Simulation summary

Within MACE-MPA-0 (machine-learned potential), a (100)-oriented ordered Sn0.5Si0.5O2 surface (space group Pmn21) (7.5 Å thick film) is found to have a surface energy σ of 1.35 J/m².
A sheet of SnHfO3 (space group R-3) (2-layer stack) was studied in DFT-LDA, where its E_vac − E_CBM equals 2.62 eV.
PbCdSeTe (space group R3m) was studied in r2SCAN meta-GGA, where its volume equals 28.7 A^3/atom.
Within r2SCAN meta-GGA, the point defect V(S)^{0} (next to 5 Pb and 1 Sn) in Pb3SnS4 (space group P4/mmm) (32-atom supercell, elemental reference states) is found to have a formation enthalpy of 2.29 eV.
Within r2SCAN meta-GGA, ilmenite cadmium metastannate (space group R-3) is found to have a unit cell dimension a of 5.476 angstrom, a cell length c of 15.02 angstrom, a mass per unit volume of 7.129 g/cm^3, an average nearest-neighbor distance of 2.087 angstrom and a shortest nearest-neighbor distance of 2.051 angstrom. Experimentally, it has a = 5.454, c = 14.968 Å (ilmenite). Experimentally, CdSnO3 (perovskite type, Pnma) has a density of 7.615 g/cm³ (X-ray cell volume).
Within DFT (PBE), a (110)-oriented full-Heusler Ni2MnSn surface (6.4 Å thick film) is found to have a work function Φ of 4.48 eV.
The (100) surface of SiO2 (silica) (space group I41/amd) (3.5 Å thick film) was studied in HSE06@PBE, where its calculated band gap equals 6.95 eV. As measured, bulk SiO2 (phase not stated) has a band gap of 9.0 eV (300 K).
Within DFT (PBEsol), the point defect V(Ir)^{0} (4-fold site) in ThIr2Si2 (space group P4/nmm) (30-atom supercell) is found to have a DOS within ~0.4 eV of E_F of 0.544 states/eV per atom.
a (11-20)-oriented Mg2CdZnO4 surface (space group P3m1) (8.2 Å thick film) was studied in PBE0@PBE, where its calculated band gap equals 3.89 eV.
Within DFT-LDA, a (100)-oriented HfW surface (space group Cmmm) (8.3 Å thick film) is found to have a DOS within ~0.2 eV of E_F of 1.231 states/eV per atom.
Within MACE-MPA-0 (machine-learned potential), the point defect V(Si)^{0} (site 1 of 2) in Si2GeN4 (space group P21/m) (28-atom supercell, elemental reference states) is found to have a formation enthalpy of 11.47 eV.
The point defect In(Mo) in MoSiC2 (space group P-4m2) (1 in every 8 substituted) was studied in DFT (PBE) (remark: doubtful: it includes the strain energy of another functional's geometry), where its ΔE_sub equals 0.04 eV.
Within DFT-LDA, the (010) surface of MgLa2TiO6 (space group P21/c) (5.7 Å film) is found to have a VBM depth below vacuum of 5.47 eV.
Within DFT (PBE), In6GaSb7 (space group R3m) is found to have a unit cell dimension a of 4.652 angstrom and a cell length c of 79.76 angstrom.
Within PBE+D3, a (001)-oriented B1 rubidium chloride surface (13.1 Å thick film) is found to have a VBM depth below vacuum of 6.03 eV.
Within DFT (PBEsol), Al substituting for Ge (site 2 of 5) in Ge5Si3 (space group P3m1) (1 in 20) is found to have a ΔE_sub of 0.47 eV.
Within GFN1-xTB (tight binding), the point defect Nb(Mo) in ordered W0.5Mo0.5Se2 (space group P-6m2) (-1.2% (0001) epitaxial strain, dopant fraction 1/4) is found to have a calculated maximum gap around the Fermi energy of 0.930 eV and a calculated highest occupied to lowest unoccupied eigenvalue gap of 0.000 eV. In experiments on W0.5Mo0.5Se2 (monolayer, P63/mmc), the optical gap is 1.63 eV (monolayer, 12 K, photoluminescence).
Within optB88-vdW, a sheet of ZrSeTe (space group P3m1) (4-layer stack) is found to have a DOS within ~0.2 eV of E_F of 0.242 states/eV per atom.
ordered Zr0.5Ti0.5Ge (space group Amm2) was studied in DFT (PBE), where its lowest zone-center optical phonon frequency (negative if imaginary) equals 50.56 cm^-1.
ordered ZrSe1.5S0.5 (space group P21) was studied in HSE06 hybrid DFT (remark: doubtful: it includes the strain energy of another functional's geometry), where its excess enthalpy over a mechanical mixture of P21/c ZrS2 and P21/c ZrSe2 equals 16.46 meV atom⁻¹.
a (100)-oriented V2RuCoSi2 surface (space group Pmn21) (7.4 Å thick film) was studied in DFT (PBE), where its calculated band gap equals 0.00 eV.
The (110) surface of ZnO (zinc oxide) (space group P42/mnm) (13.7 Å thick film) was studied in r2SCAN meta-GGA, where its average nearest-neighbor distance equals 1.910 angstrom, its height difference between the highest and lowest nuclei in the film equals 11.50 angstrom and its shortest nearest-neighbor distance equals 1.815 angstrom.
Within DFT-LDA, a (110)-oriented PtNi3Al4 surface (space group P4/mmm) (4.1 Å thick film) is found to have a DOS within ~0.2 eV of E_F of 0.659 states/eV per atom.
Within r2SCAN meta-GGA, Zr2TiPtSi4 (space group Pm) (-2% biaxial strain in the (001) plane, indexed on the ordered cell) (remark: doubtful: the average over energy may be far from the value at the Fermi level itself, and can even change the other way) is found to have a DOS within ~0.4 eV of E_F of 0.487 states/eV per atom.